First-principles data

When Nb2B (space group R3m) is calculated with r2SCAN, the average volume per atom is 14.2 A^3/atom.
We ran optB88-vdW on trigonal SnSi5 (space group No. 156) ((0001) in-plane biaxial strain of +1.5%) and found that its average volume per atom is 23.4 A^3/atom.
When ZrOTe (space group P4/nmm) is calculated with PBEsol, the average volume per atom is 19.4 A^3/atom.
When rhombohedral BaP2B2O7 (space group No. 166) is calculated with PET-OMAD-S (machine-learned potential), the average volume per atom is 12.1 A^3/atom.
We ran PBEsol on trigonal AlPbO3 (space group No. 162) and found that its average volume per atom is 15.0 A^3/atom.
We ran PBEsol on trigonal Ge3Si2C (space group No. 156) ((10-10) in-plane biaxial strain of -1%) and found that its average volume per atom is 17.8 A^3/atom.
When 15R-SiC (space group No. 160) is calculated with r2SCAN, the average volume per atom is 10.3 A^3/atom. Measurements on SiC (P3m1) find a volume of 10.34 Å³/atom (diffraction).
When tetragonal Y3Ir2Cu (space group No. 123) is calculated with HSE06, the average volume per atom is 20.3 A^3/atom.
When rhombohedral MgZnSe2 (space group No. 166) ((10-10) in-plane biaxial strain of -2.4%) is calculated with r2SCAN, the average volume per atom is 19.1 A^3/atom.
We ran MACE-MPA-0 (machine-learned potential) on orthorhombic CaAg4P2 (space group No. 65) (2.5 GPa) and found that its average volume per atom is 18.2 A^3/atom.
We ran PBEsol on monoclinic La3Tl2Al (space group No. 12) (remark: doubtful: it relaxed to a cell whose proportions differ from the given one's by over 8%) and found that its average volume per atom is 29.0 A^3/atom.
When cubic BeCd3S4 (space group No. 215) ((001) in-plane biaxial strain of -0.5%) is calculated with PBEsol, the average volume per atom is 21.6 A^3/atom.
When tetragonal Fr3YF6 (space group No. 87) is calculated with PET-MAD-S 1.6+D3(BJ) (machine-learned potential), the average volume per atom is 25.4 A^3/atom.
We ran r²SCAN+D4 on Ga5N3As2 (space group R3m) (at 5 GPa) and found that its average volume per atom is 14.7 A^3/atom.
When C54 TiGe2 (space group No. 70) (-0.5% strain applied along the [001] axis) is calculated with PET-OMAD-S (machine-learned potential), the average volume per atom is 15.4 A^3/atom. In experiments on unstrained TiGe2 (Fddd), the volume is 15.97 Å³/atom (diffraction).
When tetragonal Mg2CdHgSe4 (space group No. 121) is calculated with r2SCAN, the average volume per atom is 27.7 A^3/atom.
When rhombohedral B7P2As3Sb2 (space group No. 160) ((11-20) in-plane biaxial strain of +2.4%) is calculated with GFN1-xTB (tight binding), the average volume per atom is 14.2 A^3/atom.
When tetragonal Ti3MoWAl (space group No. 139) is calculated with BEEF-vdW, the average volume per atom is 16.2 A^3/atom.
We ran PET-OMat-S+D3(BJ) (machine-learned potential) on orthorhombic Na2ZnCl4 (space group No. 65) and found that its average volume per atom is 23.2 A^3/atom.
We ran PET-OMat-S (machine-learned potential) on stannite Cu2ZnSiTe4 (space group I-42m) and found that its average volume per atom is 27.3 A^3/atom.
We ran PBEsol on rhombohedral AlBP2 (space group No. 160) (6 GPa) and found that its average volume per atom is 15.0 A^3/atom.
We ran PBEsol on RbSr3ZnPAs2 (space group Pmm2) and found that its average volume per atom is 34.5 A^3/atom.
When tetragonal NaMgAs (space group No. 129) is calculated with r2SCAN, the average volume per atom is 22.8 A^3/atom. Measurements on it find a volume of 23.26 Å³/atom (diffraction).
When CdMg2S2Se (space group Imm2) is calculated with PBEsol+U, the average volume per atom is 24.3 A^3/atom.
We ran PBEsol on MgZn3Se3Te (space group Amm2) (+1.5% biaxial strain in the (001) plane) and found that its average volume per atom is 24.9 A^3/atom.
We ran PBEsol on tetragonal Sr2Sb (space group No. 139) and found that its average volume per atom is 36.1 A^3/atom. When it is measured, the volume is 36.29 Å³/atom (diffraction).
When cubic ZrNbAl4 (space group No. 216) is calculated with HSE06, the average volume per atom is 16.6 A^3/atom.
When orthorhombic Ti4Ta4SiGe3 (space group No. 38) ((100) in-plane biaxial strain of -1.2%) is calculated with PBEsol, the average volume per atom is 16.3 A^3/atom.
We ran HISS on rhombohedral VMoF6 (space group No. 148) (+0.75% strain applied along the [11-20] axis) and found that its average volume per atom is 14.3 A^3/atom.
When orthorhombic PtTiGeSi (space group No. 31) is calculated with MACE-MPA-0 (machine-learned potential), the average volume per atom is 16.2 A^3/atom.
We ran r²SCAN+SOC on tetragonal Sc3Os2Au (space group No. 123) and found that its average volume per atom is 17.3 A^3/atom.
When monoclinic Be2ZnCdTe4 (space group No. 7) is calculated with HSEsol, the average volume per atom is 25.9 A^3/atom.